When La8Y4Pd2In3 (I4/mmm) is calculated with r2SCAN, the net moment is 0.25 μB/atom.
When PtTe (R-3m) is calculated with rev-vdW-DF2, the density is 10.96 g/cm³, the energy above competing phases is 43 meV/atom and the states at Fermi level is 0.55 per eV per atom.
We ran r2SCAN on Mn2CuGa (P4/mmm) and found that its volume is 13.7 Å³/atom.
We ran HSE06 on Na6PbO5 (I4mm) and found that its calculated band gap is 2.67 eV.
We ran r2SCAN+U on CsFeF4 (P4/nmm) and found that its volume is 16.6 Å³/atom.
When Cs2MnO3 (Imma) is calculated with r2SCAN+U, the energy of formation is -1.74 eV/atom.
When lithium tetrafluoroberyllate (Fd-3m) is calculated with r2SCAN+rVV10, the volume is 8.1 Å³/atom. Experimentally, Li2BeF4 (R-3) has a volume of 10.82 Å³/atom (diffraction).
When RbZn2AlAs2Se (P42/mmc) is calculated with r2SCAN+rVV10, the density is 4.55 g/cm³ and the cohesive energy is 3.04 eV/atom.
When CsNaPdAs2 (Cmcm) is calculated with HSEsol, the net moment is 0.00 μB/atom.
We ran r2SCAN on Tl2Cu2TiS4 (P42/mcm) and found that its density is 5.92 g/cm³, its energy above competing phases is -44 meV/atom and its cohesive energy is 4.00 eV/atom.
We ran r2SCAN on Be8SiAs4 (I-4m2) and found that its density is 3.60 g/cm³ and its cohesive energy is 3.64 eV/atom.
We ran r2SCAN on iron(III) vanadate (F-43m) and found that its density is 2.06 g/cm³ and its cohesive energy is 5.57 eV/atom. Experimentally, FeVO4 (P-1) has a density of 3.6 g/cm³.
When TmAu3 (I4/mmm) is calculated with PBE, the density is 16.00 g/cm³, the energy above competing phases is 41 meV/atom and the states at Fermi level is 0.41 per eV per atom.
When Ni8Sn (I4/mmm) is calculated with r2SCAN, the largest atomic moment is 0.66 μB, the magnetisation is 0.47 T, the size of the spin polarisation at Fermi level is 60 % and the lead of parallel spins over the best other order is 26 meV per magnetic atom.
We ran r2SCAN on CeFe2Si2 (I4/mmm) and found that its energy of formation is -0.51 eV/atom.
When ReGa2Ge (P42/mnm) is calculated with PBE, the density is 8.79 g/cm³ and the cohesive energy is 4.28 eV/atom.